First-principles data

Compound, Symmetry, Case, experimental value, Method, Remark, Volume [Å³ per atom]
GaAs2, Pa-3, -, -, PET-OMAD-S (machine-learned potential), -, 20.1
CsZnAs, P4/nmm, -, -, BEEF-vdW, -, 30.9
SrCdS2O8, P-3m1, -, -, MACE-MPA-0 (machine-learned potential), -, 15.1
Zr3Al3Si2C4, P-3m1, -, -, r²SCAN, -, 13.7
Nb3MoV8, P-4m2, -, -, PET-OMat-S (machine-learned potential), -, 15.1
TiAuGa2, P4/mmm, -, -, PBEsol, -, 15.6
GaAlN2, P3m1, -, -, PET-OMAD-S (machine-learned potential), -, 10.9
Al2PSb, Pmc2_1, under an applied pressure of 2 GPa, -, r²SCAN, -, 24.0
CdSc2Se4, P-42m, -, -, SevenNet-l3i5 (machine-learned potential), -, 30.9
HgZn3S3Se, R3m, -, -, B3LYP, -, 23.2
BaZn4GeSi2, P4/mmm, -, -, HSE06, -, 19.7
BiGaSe2Te, P2_1/m, under an applied pressure of 3 GPa, -, HSE06+D3(BJ), -, 24.5
ReCrB2, Amm2, -, -, HSE06, -, 9.0
Au5Pb, R32, -, -, OFR2, -, 18.7
γ′-Co4N, -, +2.4% (001) biaxial strain, -, r²SCAN, -, 10.5
SrPt5, P6/mmm, -, volume = 18.35 Å³/atom (diffraction), WC, -, 18.5
Al4N3P, P-43m, +2.25% biaxial strain in the (001) plane, -, PBEsol, -, 12.9
Ti3AsN, P63/mmc, -, -, r²SCAN, -, 13.7
Ga5AlSb6, C222, -, -, r2SCAN0, -, 28.4
PbSnTe2, R3m, -2.4% uniaxial strain along [1-100], -, PBEsol, -, 32.6
KSbTe2, C2/c, -, -, BEEF-vdW, -, 43.1
In2GaAlSb4, Amm2, -, -, r²SCAN, -, 32.1
InS, Pnnm, +1% (001) biaxial strain, unstrained InS (Pnnm): volume = 23.29 Å³/atom (diffraction), PBEsol+D3, doubtful: it relaxed to a cell whose proportions differ from the given one's by over 8%, 22.5
LaRh2Si2N, I4/mmm, -, -, vdW-DF3-opt1, -, 15.8